Simulation summary

MgLiBi [F-43m]
functional: BLYP
remark: doubtful: it includes the strain energy of another functional's geometry
enthalpy of formation: -0.28 eV/atom

Zr2TiPdSi4 [Pm]
functional: DFT (PBE)
remark: doubtful: it includes the strain energy of another functional's geometry
enthalpy of formation: -0.63 eV/atom

AsSbSeTe2 [R3m]
functional: PET-OMAD-S+D3(BJ) (machine-learned potential)
enthalpy of formation: -0.12 eV/atom

hexagonal BaCl2
functional: DFT (PBE)
remark: doubtful: it includes the strain energy of another functional's geometry
enthalpy of formation: -2.54 eV/atom
experimental value: BaCl2 (Pnma): formation enthalpy -858.5 kJ/mol (298 K, experimental value from the JANAF tables)

B4AlSbAs4 [Cm]
functional: PET-OMAD-S (machine-learned potential)
enthalpy of formation: 0.08 eV/atom

1T-SnSSe, isolated sheet, thickness 1 layer
functional: PET-OMAD-S (machine-learned potential)
remark: doubtful: it includes the strain energy of another functional's geometry
enthalpy of formation: -0.37 eV/atom

Gd3Sc4InO12 [P3m1]
functional: MACE-MPA-0 (machine-learned potential)
enthalpy of formation: -3.28 eV/atom

GeSiO4 [P21/c]
functional: MACE-MPA-0 (machine-learned potential)
enthalpy of formation: -2.27 eV/atom

CsKPO3F [Pnma]
functional: DFT (LDA)
remark: doubtful: it includes the strain energy of another functional's geometry
enthalpy of formation: -2.68 eV/atom

α-SnO, isolated sheet, thickness 1 layer
functional: SevenNet-l3i5 (machine-learned potential)
remark: doubtful: it includes the strain energy of another functional's geometry
enthalpy of formation: -1.24 eV/atom

Hg3PbS4 [Pm-3m]
functional: DFT (PBE)
remark: doubtful: it includes the strain energy of another functional's geometry
enthalpy of formation: -0.12 eV/atom

Mn3Sn [P63/mmc]
functional: DFT (PBEsol)
enthalpy of formation: 0.10 eV/atom

Zn2AsBr [R3m]
functional: r2SCAN+rVV10
enthalpy of formation: -0.49 eV/atom

Ag2CuSn [Pmm2]
functional: DFT (LDA)
remark: doubtful: it includes the strain energy of another functional's geometry
enthalpy of formation: 0.08 eV/atom

c-BP
functional: DFT (PBEsol)
remark: doubtful: it includes the strain energy of another functional's geometry
enthalpy of formation: -0.44 eV/atom
experimental value: formation enthalpy -0.598 eV/atom (cubic, 298 K)

Re3Se4Cl [P-1], sheet, 1 layer
functional: PET-MAD-S 1.6+D3(BJ) (machine-learned potential)
enthalpy of formation: -0.51 eV/atom

Ag3Cr3Se2STe3 [Cm]
functional: DFT (PBEsol)
remark: doubtful: it includes the strain energy of another functional's geometry
enthalpy of formation: -0.19 eV/atom

In3Sn [Cmmm]
functional: DFT (r2SCAN)
enthalpy of formation: 0.05 eV/atom

AlIn3P2O10 [P1]
functional: DFT (PBE)
remark: doubtful: it includes the strain energy of another functional's geometry
enthalpy of formation: -1.92 eV/atom

PdNiGeSi [Pmn21]
functional: PET-OMat-S (machine-learned potential)
enthalpy of formation: -0.39 eV/atom

Al3InGa2Te4S4 [Pm]
functional: DFT (r2SCAN)
remark: doubtful: it includes the strain energy of another functional's geometry
enthalpy of formation: -0.55 eV/atom

Al2TaNbO8 [Cm]
functional: DFT (PBE)
enthalpy of formation: -2.66 eV/atom

SiSn [Cm]
functional: PW91
enthalpy of formation: 0.15 eV/atom

Ga4AlP5 [Imm2]
functional: DFT (PBEsol)
remark: doubtful: it includes the strain energy of another functional's geometry
enthalpy of formation: -0.42 eV/atom

In2AlAs3 [I-4m2]
functional: PET-MAD-S 1.6 (machine-learned potential)
enthalpy of formation: -0.45 eV/atom

Hf3ZrSe5S3, isolated sheet
functional: PET-OMat-S+D3(BJ) (machine-learned potential)
enthalpy of formation: -1.37 eV/atom

InGaN2 [Cm]
functional: MACE-MPA-0 (machine-learned potential)
enthalpy of formation: -0.21 eV/atom

PbCd5Se3S2Te [Cm]
functional: DFT (PBE)
enthalpy of formation: -0.55 eV/atom

CuInO2 [R3m]
functional: DFT (r2SCAN)
remark: doubtful: it includes the strain energy of another functional's geometry
enthalpy of formation: -1.02 eV/atom

MnP-type NiGe
functional: vdW-DF-cx
enthalpy of formation: -0.28 eV/atom

Hf3TiO8 [I-42m]
functional: PW91
remark: doubtful: it includes the strain energy of another functional's geometry
enthalpy of formation: -3.39 eV/atom

SnSi3O8 [C2/m]
functional: DFT (PBEsol)
remark: doubtful: it includes the strain energy of another functional's geometry
enthalpy of formation: -2.40 eV/atom